At the GGA-PBE level, corundum vanadium(III) oxide (+1.5% shear deformation between [11-20] and [1-100]) shows a net magnetic moment μ of 0.45 Bohr magnetons per atom.
At the GGA-PBEsol level, AlB2-type erbium disilicide (uniaxial strain ∥ [0001]: -2%) shows a net magnetic moment μ of 0.77 Bohr magnetons per atom.
According to GGA-PBEsol, Pt2PdFe [P4/mmm, No. 123] (lattice fixed to that of FePdNi2) has a net magnetic moment μ of 0.92 Bohr magnetons per atom.
According to GGA-PBEsol, FeCrNa2F6 [C2/m, No. 12] has a net magnetic moment μ of 0.75 Bohr magnetons per atom.
According to GGA-PBE, NiFe7 [Im-3m, No. 229] ((111) biaxial strain, ε = -1.6%) has a net magnetic moment μ of 2.20 Bohr magnetons per atom.
According to GGA-PBE, calcite-type VBO3 [R-3c] (spins ferromagnetic) has a net magnetic moment μ of 0.40 Bohr magnetons per atom. Measurements on VBO3 (R-3c) find a saturation moment per atom of 0.362 μB (single crystal, static magnetisation).
At the LDA level, Mn6ZnGeC2 [P4/mmm] (+0.5% uniaxial strain along [001]) shows a net magnetic moment μ of 0.71 Bohr magnetons per atom.
At the GGA-PBEsol level, Mn3Ni6InGa2 [P-3m1] shows a net magnetic moment μ of 1.01 Bohr magnetons per atom.
According to GGA-PBE, ZrTiCrN3 [Imm2, No. 44] has a net magnetic moment μ of 0.37 Bohr magnetons per atom.
According to GGA-PBE, Ga3PbCo3Mn [R3, No. 146] ((0001) biaxial strain, ε = +2%) has a net magnetic moment μ of 0.64 Bohr magnetons per atom.
According to vdW-DF-cx, NiCoFe2 [R-3m, No. 166] has a net magnetic moment μ of 1.66 Bohr magnetons per atom.
At the WC level, CoNiCu2 [Pmm2] shows a net magnetic moment μ of 0.49 Bohr magnetons per atom.
At the PBE+U level, SnZnNiO4 [Imma, No. 74] shows a net magnetic moment μ of 0.00 Bohr magnetons per atom.
According to AM05, VSnS4 [Cmmm] (at 1 GPa) has a net magnetic moment μ of 0.17 Bohr magnetons per atom.
At the LDA level, cobalt (Co) [I4/mmm, No. 139] shows a net magnetic moment μ of 1.63 Bohr magnetons per atom. Experimentally, Co (hcp, P63/mmc) has a saturation moment per atom of 1.7 μB.
At the LDA level, SnMnNa2Te4 [Cm, No. 8] (+1.8% shear deformation between [010] and [100]) shows a net magnetic moment μ of 0.46 Bohr magnetons per atom.
According to GGA-PBEsol, Fe3Co4Ni5 [Pmm2] (+5.4% shear strain between [001] and [010]) has a net magnetic moment μ of 1.44 Bohr magnetons per atom.
At the PBE+U level, Hf2NiNaF11 [C2/m, No. 12] shows a net magnetic moment μ of 0.13 Bohr magnetons per atom.
According to GGA-PBEsol, RuPbBa2O6 [C2/m, No. 12] has a net magnetic moment μ of 0.15 Bohr magnetons per atom.
According to GGA-PBE, Ga12NiLa4 [Im-3m, No. 229] has a net magnetic moment μ of 0.00 Bohr magnetons per atom.
According to LDA, ReWSe4 [P-6m2, No. 187] (0.5 GPa) has a net magnetic moment μ of 0.00 Bohr magnetons per atom.
According to r²SCAN, FeAl [Pm-3m] (+0.8% biaxial strain in the (001) plane) has a net magnetic moment μ of 0.96 Bohr magnetons per atom.
According to optB86b-vdW, Li2ReCl6 [R-3, No. 148] (remark: not the ground state) has a net magnetic moment μ of 0.33 Bohr magnetons per atom.
At the GGA-PBEsol level, TiScLa2O6 [P4/mmm, No. 123] shows a net magnetic moment μ of 0.03 Bohr magnetons per atom.